Calculated properties

Task: estimate the PET-OMat-S (machine-learned potential) result for NbRuRhAl (P4mm).
Answer: bulk modulus B0 206 GPa

Experimentally, SrO (Fm-3m) has a Poisson's ratio of 0.21 (cubic, polycrystal, 293 K), a longitudinal speed of sound of 5.761 km/s (240 K, Hill average of single-crystal elastic constants), a transverse speed of sound of 3.423 km/s (rock salt, single crystal, 298 K, Hill average from single-crystal constants, ultrasonic pulse) and a Debye temperature of 437.8 K (rock salt, 298 K, from elastic constants, Hill average of single-crystal elastic constants, ultrasonic pulse).
Q: What does DFT-PBEsol give for rock-salt SrO (Fm-3m, #225)?
A: The polycrystalline Poisson's ratio ν (Hill average) is 0.238, the longitudinal sound velocity vl (polycrystalline) is 5.835 km/s, the isotropic aggregate VS is 3.420 km/s and the Debye temperature from elastic constants is 439.7 K.

When YS (Fm-3m) is measured, the shear modulus is 48.9 GPa (from the elastic constants, on a single crystal), the Young's modulus is 125.5 GPa (single crystal, isotropic average of ultrasonic single-crystal elastic constants), the C11 is 250 GPa, the C12 is 20 GPa, the C44 is 30 GPa and the Poisson's ratio is 0.284 (single crystal, isotropic average of ultrasonic single-crystal elastic constants).
Q: What does PET-OMat-S (machine-learned potential) give for NaCl-type YS?
A: The modulus of rigidity (Hill average) is 27.66 GPa, the VRH Young's modulus is 75.44 GPa, the elastic stiffness constant C11 is 216.4 GPa, the elastic stiffness constant C12 is 30.32 GPa, the elastic stiffness constant C44 is 8.33 GPa and the polycrystalline Poisson's ratio ν (Hill average) is 0.364.

Task: estimate the DFT-PBEsol result for BPS₄ (I-4, #82).
Answer: bulk modulus B0 39 GPa

Task: estimate the DFT-PBE result for BAlP₂ (P-4m2, #115).
Answer: harmonic mean of the directional hole effective masses 0.352 m₀

Task: estimate the DFT-PBEsol result for YAuGa (P63/mmc).
Answer: Debye temperature from elastic constants 282.7 K

In experiments on CoSi (P213), the bulk modulus is 207 GPa.
Task: estimate the PET-OMAD-S (machine-learned potential) result for FeSi-type CoSi.
Answer: bulk modulus B0 226 GPa

Q: What does DFT-r2SCAN give for Nb₂TaCN₂ (P3m1, #156)?
A: The formation energy is -1.0 eV per atom.

Task: estimate the DFT-r2SCAN result for PbCdSe₂ (P-4m2, #115).
Answer: volumetric mass density 5.807 g cm⁻³, nearest-neighbor distance averaged over all atoms 2.750 Å, a 4.522 Å, c lattice constant 6.679 Å and average distance from the Pb site to its 4 nearest neighbors 2.949 Å

Q: What does DFT-PBEsol give for Mg₂CaP₂ (P-3m1, #164)?
A: The volumetric mass density is 2.365 g cm⁻³, the nearest-neighbor distance averaged over all atoms is 2.642 Å, the a is 4.216 Å, the c lattice constant is 6.870 Å and the average distance from the Mg site to its 4 nearest neighbors is 2.581 Å.

Task: estimate the DFT-r2SCAN result for CdCSe₃ (R-3c, #167) (remark: doubtful).
Answer: harmonic mean of the directional hole effective masses 0.750 m₀

Q: What does HSEsol give for CuMgO₂ (P-4m2, #115)?
A: The total magnetic moment per atom is 0.2 Bohr magnetons per atom.

Task: estimate the DFT (LDA) result for D022 Ni₃Ta (I4/mmm, #139).
Answer: density of states N(E) averaged over approximately EF ± 0.2 eV 0.356 states/eV per atom and mean Fermi velocity ⟨vF⟩ 4.565 10⁵ m/s

Task: estimate the DFT-PBE result for TaC₂ (P6/mmm, #191).
Answer: volume per atom 9 Å^3/atom

Task: estimate the PBEsol+D3(BJ) result for CsCl-type CdSr.
Answer: formation energy -0.3 eV per atom

Task: estimate the GFN1-xTB (tight binding) result for ordered Ga₀.₅Al₀.₅P (P3m1, #156) (-1% uniaxial strain along [0001]).
Answer: volume per atom 22 Å^3/atom

Q: What does DFT-PBEsol give for antifluorite Rb2S (Fm-3m) (at 8 GPa)?
A: The polycrystalline Poisson's ratio ν (Hill average) is 0.449, the longitudinal sound velocity vl (polycrystalline) is 3.791 km/s, the isotropic aggregate VS is 1.154 km/s and the Debye temperature from elastic constants is 127.3 K.

Experimentally, Sn (Fd-3m) at ambient pressure has a volume of 34.19 Å³/atom (diffraction).
Q: What does AM05 give for alpha-Sn (at 6 GPa)?
A: The volume per atom is 31 Å^3/atom.

Q: What does mBJ give for HgNa₂Se₂ (I4/mmm, #139) (remark: doubtful)?
A: The harmonic mean of the directional hole effective masses is 1.203 m₀.

Q: What does PET-MAD-S 1.6 (machine-learned potential) give for zinc-blende AlP (F-43m, #216)?
A: The volume per atom is 21 Å^3/atom.

Q: What does DFT-PBEsol give for K4HF3 (Pm-3m)?
A: The longitudinal sound velocity vl (polycrystalline) is 4.669 km/s, the isotropic aggregate VS is 2.666 km/s and the Debye temperature from elastic constants is 330.6 K.

Task: estimate the DFT-r2SCAN result for GaIn₂AsSb₂ (I-4m2, #119) (on the lattice of In2AlAsSb2).
Answer: nearest-neighbor distance averaged over all atoms 2.677 Å and average distance from the Ga site to its 4 nearest neighbors 2.679 Å

Q: What does DFT-r2SCAN give for Ta₂NbCN₂ (P-6m2, #187) (on the lattice of NbW2CN2)?
A: The electron-phonon resistivity at 300 K is 19 μΩ·cm.

Task: estimate the DFT-PBE result for ordered Sc₀.₅Ga₀.₅N (P3m1, #156) (-3% biaxial strain in the (0001) plane).
Answer: volume per atom 13 Å^3/atom